Pb2NbSnO6 (P4/mmm) by DFT (r2SCAN) → average volume per atom 14 Å³ per atom
ordered Sn0.4Ge0.6Se (#71), (001)-plane biaxial strain: +1.5% by hybrid DFT (HSE06) → calculated bandgap 0.0 eV [measured: Sn0.4Ge0.6Se (Pnma): band gap = 1.05 eV (nanostructure, diffuse reflectance)]
C6H8N2O2 (#14), (010) in-plane biaxial strain of +2%, no out-of-plane cell relaxation by r²SCAN+D4 → calculated bandgap 2.5 eV
germanium dioxide (GeO2) (#14), in the unit cell of TiO2 by G0W0+BSE → n(589 nm) with excitonic effects 2.080 [measured: unstrained GeO2 (quartz, P3121): refractive index = 1.735]
dicesium hexachloroplutonate (Cs2PuCl6) (#164) by DFT (PBEsol) → magnetic moment 0.4 μB/atom
cubic barium titanate by DFT (r2SCAN) → bulk modulus 181 GPa [measured: bulk modulus = 200 GPa (cubic perovskite)]
Cd4HgSTe4 (#160) by hybrid DFT (HSE06) → calculated bandgap 0.7 eV
Na4GaBr5 (#12) by hybrid DFT (HSE06) → ρ_calc 3.329 g/cc, nearest-neighbor distance averaged over all atoms 3.003 angstrom, lattice constant a 14.27 angstrom, b 4.279 angstrom, unit-cell parameter c 10.55 angstrom, angle β between the conventional lattice vectors a and c 119.6 degrees
LaYH2I4 (#12) by PET-OMat-S+D3(BJ) (machine-learned potential) → average volume per atom 27 Å³ per atom
Ti5Ge3Se (#193) by MACE-MPA-0 (machine-learned potential) → formation energy from the elements -0.7 eV/atom
TiCu5 (#216), uniaxial [110] strain of +1% by DFT (LDA) → density of states N(E) averaged over approximately E_F ± 0.2 eV 0.708 states/eV per atom
Mg5HgS4Se2 (#156), (11-20)-plane biaxial strain: -1.5% by hybrid DFT (HSE06) → E_onset (α = 10 μm⁻¹) 4.334 eV, 589 nm reflectivity 14.58 %, 589 nm refractive index 2.235, extinction coefficient k at 589 nm 0.002, 193 nm refractive index 2.840, extinction coefficient k at 193 nm 0.887